Calculated properties

DFT (r2SCAN) predicts that BaLaNiRuO6 (I-4) has a lattice parameter a of 5.581 Å, a c of 8.030 Å, a crystallographic density D<sub>x</sub> of 7.063 g/cm3 and a mean nearest-neighbor separation of 2.098 Å.
r2SCAN+D3(BJ) gives simple cubic P a lattice parameter a of 2.416 Å, a crystallographic density D<sub>x</sub> of 3.645 g/cm3, a mean nearest-neighbor separation of 2.416 Å, a d<sub>min</sub>(P–first shell) of 2.416 Å and a maximum first-shell P–neighbour separation r<sub>max</sub> of 2.416 Å. Experiment gives P (cubic P4, I-43m) a density of 1820 kg/m³ (298 K).
DFT (r2SCAN) predicts that PdZnC<sub>4</sub>N<sub>4</sub> (P4<sub>2</sub>/mcm, no. 132) (at 3 GPa) has a lattice parameter a of 4.818 Å, a c of 14.64 Å, a crystallographic density D<sub>x</sub> of 2.696 g/cm3, a mean nearest-neighbor separation of 1.313 Å and an average of the 4 shortest interatomic distances from the Pd site of 1.954 Å. Experiment gives PdZnC4N4 (P42/mcm) at ambient pressure a = 5.372, c = 13.427 Å (single crystal, 291 K, single-crystal X-ray diffraction).
DFT (PBEsol) gives V<sub>4</sub>IrNi<sub>3</sub> (R-3m, no. 166) a lattice parameter a of 4.107 Å, a c of 20.14 Å, a crystallographic density D<sub>x</sub> of 9.688 g/cm3, a mean nearest-neighbor separation of 2.390 Å, a d<sub>min</sub>(Ir–first shell) of 2.611 Å and a maximum first-shell Ir–neighbour separation r<sub>max</sub> of 2.729 Å.
DFT (r2SCAN) predicts that Ba<sub>4</sub>NiBiO<sub>8</sub> (Cmmm, no. 65) (+1.5% uniaxial strain along [001]) has a lattice parameter a of 5.797 Å, a b lattice parameter of 13.24 Å, a c of 5.888 Å, a crystallographic density D<sub>x</sub> of 6.944 g/cm3, a mean nearest-neighbor separation of 2.205 Å and a d<sub>min</sub>(O–first shell) of 1.957 Å.
DFT (r2SCAN) gives Hf<sub>2</sub>ZrNi<sub>4</sub>Sb<sub>4</sub> (I-42m, no. 121) a lattice parameter a of 6.053 Å, a c of 11.94 Å, a crystallographic density D<sub>x</sub> of 8.880 g/cm3 and a mean nearest-neighbor separation of 2.584 Å.
DFT (PBEsol) gives V<sub>2</sub>Cu<sub>3</sub>Ni<sub>3</sub> (Pmmm, no. 47) a lattice parameter a of 3.460 Å, a b lattice parameter of 3.600 Å, a c of 7.422 Å, a crystallographic density D<sub>x</sub> of 8.415 g/cm3, a mean nearest-neighbor separation of 2.497 Å and a d<sub>min</sub>(Cu–first shell) of 2.497 Å.
DFT (PBEsol) gives Heusler MnCo<sub>2</sub>Sn a lattice parameter a of 5.900 Å, a crystallographic density D<sub>x</sub> of 9.426 g/cm3, a mean nearest-neighbor separation of 2.555 Å, a d<sub>min</sub>(Mn–first shell) of 2.555 Å and a maximum first-shell Mn–neighbour separation r<sub>max</sub> of 2.555 Å. Measurements on it find a = 5.989 Å (L2_1 (Heusler)).
DFT (r2SCAN) gives Nb<sub>2</sub>BiS<sub>6</sub> (C2/m, no. 12) (-1% biaxial strain in the (001) plane) a lattice parameter a of 11.49 Å, a b lattice parameter of 4.778 Å, a c of 8.432 Å, a crystallographic density D<sub>x</sub> of 4.647 g/cm3, a mean nearest-neighbor separation of 2.450 Å and a d<sub>min</sub>(Nb–first shell) of 2.394 Å.
r2SCAN+D3(BJ) predicts that InGaS<sub>3</sub> (Cmc2<sub>1</sub>, no. 36) (+1.2% biaxial strain in the (010) plane) has a lattice parameter a of 3.808 Å, a b lattice parameter of 19.03 Å, a c of 6.227 Å, a crystallographic density D<sub>x</sub> of 4.132 g/cm3, a mean nearest-neighbor separation of 2.337 Å and a d<sub>min</sub>(S–first shell) of 2.241 Å. In the lab, InGaS3 (Cmc21) shows a = 3.811, b = 19.06, c = 6.194 Å (on the paper's own axes).
rVV10 predicts that C6H6INO (P21) (remark: doubtful) has a lattice parameter a of 4.089 Å.
DFT (PBEsol) gives ordered In<sub>0.5</sub>Ga<sub>0.5</sub>Te (I4/mcm, no. 140) a lattice parameter a of 8.237 Å, a c of 6.694 Å, a crystallographic density D<sub>x</sub> of 6.430 g/cm3 and a mean nearest-neighbor separation of 2.831 Å.
DFT (r2SCAN) gives Y2C3 (I-43d) (at 4 GPa) a lattice parameter a of 8.161 Å, a crystallographic density D<sub>x</sub> of 5.226 g/cm3, a mean nearest-neighbor separation of 1.793 Å, a d<sub>min</sub>(Y–first shell) of 2.485 Å, a maximum first-shell Y–neighbour separation r<sub>max</sub> of 2.793 Å and a dilatation ΔV/V of -2.952 %. Experiment gives Y2C3 (Pu2C3 type, I-43d) a density of 5.09 g/cm³ (X-ray density; prepared at 70 kbar, 1300 C, X-ray diffraction). Experiment gives Y2C3 (Pu2C3 type, I-43d) at ambient pressure a = 8.198 Å (polycrystal, 298 K, powder X-ray diffraction).
DFT (PBEsol) predicts that PbNiBiF (P4/nmm, no. 129) has a lattice parameter a of 3.900 Å, a c of 10.50 Å, a crystallographic density D<sub>x</sub> of 10.27 g/cm3, a mean nearest-neighbor separation of 2.556 Å, a d<sub>min</sub>(Pb–first shell) of 2.519 Å and a maximum first-shell Pb–neighbour separation r<sub>max</sub> of 2.519 Å.
r2SCAN+rVV10 predicts that CrMn<sub>2</sub>I<sub>6</sub> (C2/m, no. 12) (+0.5% biaxial strain in the (001) plane) has a lattice parameter a of 7.286 Å, a b lattice parameter of 4.073 Å, a c of 20.47 Å, a crystallographic density D<sub>x</sub> of 5.051 g/cm3, a mean nearest-neighbor separation of 2.856 Å and a d<sub>min</sub>(Mn–first shell) of 2.893 Å.
hybrid DFT (HSE06) gives Cs<sub>2</sub>Rh<sub>2</sub>NiS<sub>4</sub> (Cmme, no. 67) (-0.8% biaxial strain in the (001) plane) a lattice parameter a of 9.880 Å, a b lattice parameter of 15.09 Å, a c of 6.150 Å, a crystallographic density D<sub>x</sub> of 4.771 g/cm3, a mean nearest-neighbor separation of 2.497 Å and a d<sub>min</sub>(Cs–first shell) of 3.366 Å.